Y₂Sc₃AgSe₈ (yttrium scandium silver selenide) (space group #160) | HSE (remark: without LO-TO splitting) | highest optical phonon frequency at Γ 282 cm-1
Ta-Ir-Al compound TaIrAl (space group #107) | HSE (remark: without LO-TO splitting) | highest optical phonon frequency at Γ 358 cm-1
Ru-Cu compound Ru₃Cu (space group #47) | PET-OMAD-S (machine-learned potential) (remark: without LO-TO splitting) | highest optical phonon frequency at Γ 242 cm-1
ZrP2 (space group P6/mmm) | LDA (remark: without LO-TO splitting) | highest optical phonon frequency at Γ 281 cm-1
MgSSeZn (space group #25), P = 2 GPa | GGA-PBEsol (remark: without LO-TO splitting) | highest optical phonon frequency at Γ 362 cm-1
Ta₃GaC (tantalum gallium carbide) (space group #63) | PET-OMAD-S (machine-learned potential) (remark: without LO-TO splitting) | highest optical phonon frequency at Γ 700 cm-1
kesterite copper zinc tin sulphide, under biaxial strain of +1.2% in the (001) plane | r²SCAN (remark: without LO-TO splitting) | highest optical phonon frequency at Γ 338 cm-1; vs experimental value: unstrained Cu2ZnSnS4 (I-4): highest zone-centre phonon = 352 cm⁻¹ (single crystal, polarised Raman scattering)
BrCl₄Cs₂IS (space group #107) | GGA-PBEsol (remark: without LO-TO splitting) | highest optical phonon frequency at Γ 326 cm-1
Pt-Pd-Al compound PtPd₂Al (space group #123), in the PtPd₂In lattice | PET-MAD-S 1.6 (machine-learned potential) (remark: without LO-TO splitting) | highest optical phonon frequency at Γ 184 cm-1
NiSi (nickel monosilicide) (space group #198), in the NiGe lattice | GGA-PBEsol (remark: without LO-TO splitting) | highest optical phonon frequency at Γ 305 cm-1; vs experimental value: NiSi (Pnma): highest zone-centre phonon = 398 cm⁻¹ (film, Raman scattering at room temperature)
MgO (magnesium monoxide), uniaxial strain ε = +0.5% along [111] | GGA-PBEsol (remark: without LO-TO splitting) | highest optical phonon frequency at Γ 383 cm-1; vs experimental value: unstrained MgO (rocksalt, Fm-3m): highest zone-centre phonon = 396.5 cm⁻¹ (single crystal, 295 K, infrared reflectance)
NaSbTe₂ (space group #166) | r²SCAN (remark: without LO-TO splitting) | highest optical phonon frequency at Γ 164 cm-1
Bi2Se2IBr (space group Pm) | MACE-MPA-0+D3(BJ) (machine-learned potential) (remark: without LO-TO splitting) | highest optical phonon frequency at Γ 177 cm-1
Mg₂LaAgF₈ (magnesium lanthanum silver fluoride) (space group #139) | r²SCAN (remark: without LO-TO splitting) | highest optical phonon frequency at Γ 464 cm-1
Zn4SeSPo2 (space group I-4), +2% uniaxial strain along [110] | GGA-PBEsol (remark: without LO-TO splitting) | highest optical phonon frequency at Γ 282 cm-1
BrH₄ILi₂O₂ (space group #25), uniaxial strain ε = -1% along [001] | LDA (remark: without LO-TO splitting) | highest optical phonon frequency at Γ 3294 cm-1